Calculated properties

| compound | symmetry | system | experiment | method | remark | calculated largest gap near E<sub>F</sub> [eV] | calculated energy of the lowest unoccupied state relative to the highest occupied state [eV] |
|---|---|---|---|---|---|---|---|
| CdAl<sub>2</sub>O<sub>4</sub> | I4<sub>1</sub>/amd | substitutional Tl on the Cd site (TlCd), 1 in 4 | - | HSE06 | - | 2.534 | 0.000 |
| Cd<sub>7</sub>ZnSe<sub>8</sub> | P3m1 | substitutional Ag on the Cd site (AgCd) (site 5 of 7), 1 in 21 | - | PBEsol | - | 0.249 | 0.000 |
| MgInAlO<sub>4</sub> | Imma | substitutional Zn on the Al site (ZnAl), 1 in 4 | - | PBEsol | doubtful: the moment doesn't fit the electron count, so bands are partly filled on this k-mesh | 2.453 | 0.000 |
| Sc2MnSe4 | I41/amd | - | - | r²SCAN | - | 0.805 | 0.805 |
| AlNbO<sub>4</sub> | Pnc2 | neutral Nb vacancy (VNb), 48-atom cell | - | PBEsol | - | 2.536 | 0.000 |
| B4AlNSb4 | Cm | neutral Li interstitial, 30-atom cell | - | PBEsol | - | 0.254 | 0.000 |
| TiSiC<sub>2</sub> | P3m1 | substitutional P on the C site (PC) (site 4 of 6), 1 in 18 | - | PBE | - | 0.646 | 0.000 |
| SiGe5N8 | Pm | neutral Cu interstitial, 28-atom cell | - | mBJ | - | 2.082 | 0.000 |
| Ga<sub>2</sub>AlN<sub>3</sub> | P3m1 | - | Ga2AlN3 (alloy, P63mc): band gap = 4.09 eV (film, photoluminescence peak) | HSE06@PBE | - | 3.439 | 3.439 |
| SnSi<sub>3</sub>O<sub>8</sub> | Cmmm | - | - | PBEsol+D3(BJ) | - | 3.068 | 3.068 |
| NiAs-type MgTe | P6<sub>3</sub>/mmc | neutral interstitial O (O<sub>i</sub>), 48-atom cell | undoped MgTe (F-43m): band gap = 3.6 eV | mBJ | - | 1.657 | 1.657 |
| GeSi<sub>2</sub>O<sub>6</sub> | C2 | neutral Ge vacancy (VGe), 36-atom cell | - | PBE | - | 3.594 | 0.316 |
| periclase (MgO) | - | - | band gap = 7.8 eV (rock-salt, approximate) | HSE06@PBE | - | 6.521 | 6.521 |
| In<sub>2</sub>ScGaO<sub>6</sub> | R3 | substitutional Si on the Ga site (SiGa), 1 in 4 | - | LDA | - | 2.188 | 0.000 |
| SnSiO<sub>4</sub> | Cmmm | neutral interstitial O (O<sub>i</sub>), 24-atom cell | - | PBEsol | - | 1.944 | 1.944 |
| Ge3Si | P3m1 | - | - | HSE06@PBE | - | 0.861 | 0.861 |